Computed values

crystal; space group; system; lab value; theory; remark; result
Bi1 Sc1 Zn1; I4/mmm, tetragonal; using the TiZnBi cell parameters; -; PBEsol; -; DOS within ~0.2 eV of E_F 0.714 states/eV per atom
Al3 Co2; P-3m1, trigonal; under biaxial strain of +1% in the (11-20) plane; -; PBEsol; -; "DOS within ~0.2 eV of E_F 0.799 states/eV per atom; energy relative to the unstrained structure 2.367 meV/atom; mean biaxial stress (tension positive) 2.811 GPa"
CoIrSi4; P4/mmm; -; -; r2SCAN; -; DOS within ~0.2 eV of E_F 0.284 states/eV per atom
Ga5 Ir1 Nb1; P4/mmm, tetragonal; -; -; PBEsol; -; DOS within ~0.2 eV of E_F 0.481 states/eV per atom
Cu1 In1 Sn6; R-3, rhombohedral; -1.2% [1-100] uniaxial strain; -; BEEF-vdW; -; DOS within ~0.2 eV of E_F 0.511 states/eV per atom
B1 Mn6 Si2; P-62m, hexagonal; AFM, alternating (0001) planes; -; PBEsol; -; "DOS within ~0.2 eV of E_F 0.794 states/eV per atom; spin polarization near the Fermi level 53.92 %; largest atomic spin magnetic moment 2.011 Bohr magnetons; ΔE vs. FM start 0.00 meV per Mn atom"
La4RhAu2In; R-3m; -; -; r2SCAN; -; DOS within ~0.2 eV of E_F 0.615 states/eV per atom
Hf1 N2 V1 W2; Amm2, orthorhombic; -; -; PBEsol; -; DOS within ~0.2 eV of E_F 0.564 states/eV per atom
CrS; P63/mmc; +2.4% biaxial strain in the (0001) plane, other dimensions held; unstrained CrS (monoclinic, C2/c): ordered moment = 3.4 μB (for Cr, neutron diffraction); r2SCAN; -; "DOS within ~0.2 eV of E_F 1.069 states/eV per atom; average band velocity magnitude at E_F 2.481 10⁵ m/s; largest atomic spin magnetic moment 3.344 Bohr magnetons; local orbital moment on the most magnetic species -0.021 Bohr magnetons; energy relative to the unstrained structure 9.399 meV/atom; mean biaxial stress (tension positive) 3.766 GPa"
Zr2V2CN3; Cmmm; on the lattice of Ti2V2CN3; -; r2SCAN; -; DOS within ~0.2 eV of E_F 0.471 states/eV per atom
D022 niobium trialuminide; -; sheared by +0.75% between the [100] and [001] axes; -; HISS; -; "DOS within ~0.2 eV of E_F 0.114 states/eV per atom; energy relative to the unstrained structure 0.339 meV/atom; τ_shear 0.928 GPa"
Co1 Ti1; Pm-3m, cubic; -3.6% [111] uniaxial strain; -; BEEF-vdW; -; "DOS within ~0.2 eV of E_F 0.981 states/eV per atom; average band velocity magnitude at E_F 3.284 10⁵ m/s; spin polarization near the Fermi level 40.54 %; E_MAE (easy axis > 0) 0.000 meV/atom; K_u -0.003 MJ/m³; local orbital moment on the most magnetic species 0.036 Bohr magnetons"
Cu4 Ti3; I4/mmm, tetragonal; under biaxial strain of +2.4% in the (001) plane; unstrained Cu4 Ti3 (I4/mmm): ordered moment = 0.17 μB (single crystal, for Ti, 5 K, single-crystal neutron diffraction); LDA; -; "DOS within ~0.2 eV of E_F 0.614 states/eV per atom; spin polarization near the Fermi level 1.18 %; largest atomic spin magnetic moment 0.169 Bohr magnetons"
Ag1 Al1 Ru1 Ta1; F-43m, cubic; -; -; LDA; -; "DOS within ~0.2 eV of E_F 0.933 states/eV per atom; average band velocity magnitude at E_F 2.618 10⁵ m/s"
Al2 Ga2 N1 Sb3; Cm, monoclinic; -; -; PBEsol; -; DOS within ~0.2 eV of E_F 0.175 states/eV per atom
Cr8Ir; I4/mmm; +1.5% uniaxial strain along [001]; -; MVS; -; DOS within ~0.2 eV of E_F 0.994 states/eV per atom
La4SbTe3; Cmmm; on the lattice of La4AsTe3; -; r2SCAN; -; DOS within ~0.2 eV of E_F 0.523 states/eV per atom
Mo1 Ti1 V2; Immm, orthorhombic; using the TiV2Cr cell parameters; -; HSE06; -; "DOS within ~0.2 eV of E_F 0.924 states/eV per atom; average band velocity magnitude at E_F 4.005 10⁵ m/s"
NiAs-type PtSb; P63/mmc; -; -; r²SCAN+SOC; -; "DOS within ~0.2 eV of E_F 0.449 states/eV per atom; average band velocity magnitude at E_F 7.237 10⁵ m/s"
Li7 Pt1; Fm-3m, cubic; ε_biax = +3% in the (001) plane, all other strains zero; -; MS-B86bl; doubtful: the k-mesh, or the interpolation on it, may be too coarse; DOS within ~0.2 eV of E_F 0.366 states/eV per atom
Ir1 Ta1; P4/nmm, tetragonal; -; -; PBEsol; -; "DOS within ~0.2 eV of E_F 0.862 states/eV per atom; average band velocity magnitude at E_F 4.189 10⁵ m/s"
Co1 Ge1 Ir1 Sc1; F-43m, cubic; under 15 GPa; -; PBEsol; -; "DOS within ~0.2 eV of E_F 0.356 states/eV per atom; average band velocity magnitude at E_F 3.977 10⁵ m/s; spin polarization near the Fermi level 67.89 %; largest atomic spin magnetic moment 0.903 Bohr magnetons"
Ge2 Pb1 Si1; Pmm2, orthorhombic; using the SnSiGe2 cell parameters; -; r2SCAN; -; "DOS within ~0.2 eV of E_F 0.045 states/eV per atom; modulus of rigidity (Hill average) 38.64 GPa; Hill Young's modulus E_H 98.20 GPa; Poisson's ratio (Voigt–Reuss–Hill average) 0.271; longitudinal acoustic velocity (polycrystalline average) 4.404 km s⁻¹; transverse sound velocity v_t of the polycrystalline aggregate 2.470 km s⁻¹"
B1 Cu6 Ti2; Fm-3m, cubic; -; -; LDA; -; DOS within ~0.2 eV of E_F 1.144 states/eV per atom
Ca1 S1 Sc1 Se1; R3m, rhombohedral; -; -; MS2; -; "DOS within ~0.2 eV of E_F 0.435 states/eV per atom; average band velocity magnitude at E_F 4.890 10⁵ m/s"
Nb1 Si1; Cmmm, orthorhombic; -; -; LDA (VWN); -; "DOS within ~0.2 eV of E_F 0.524 states/eV per atom; average band velocity magnitude at E_F 7.244 10⁵ m/s"
Co2 Ni1 Ru3; Amm2, orthorhombic; under biaxial strain of +4.5% in the (100) plane; -; MGGAC; -; "DOS within ~0.2 eV of E_F 0.957 states/eV per atom; spin polarization near the Fermi level 4.57 %; largest atomic spin magnetic moment 1.974 Bohr magnetons"
Co1 Fe1 I1 P1; -; 2D sheet, biaxial strain ε_∥ = +3%; -; r2SCAN; -; DOS within ~0.2 eV of E_F 0.714 states/eV per atom
Ge1 Si5 Y4; C2/m, monoclinic; -; -; LDA; -; DOS within ~0.2 eV of E_F 0.285 states/eV per atom
C2 N2 Nb3 V1; P3m1, trigonal; -; -; LDA; -; DOS within ~0.2 eV of E_F 0.604 states/eV per atom
Ge1 Ta1 Y1; P4/nmm, tetragonal; -; -; LDA; doubtful: the average over energy may be far from the value at the Fermi level itself, and can even change the other way; DOS within ~0.2 eV of E_F 1.002 states/eV per atom
O1 P3 Zr4; Cmmm, orthorhombic; sheared by +3.6% between the [001] and [010] axes; -; rev-vdW-DF2; -; DOS within ~0.2 eV of E_F 0.542 states/eV per atom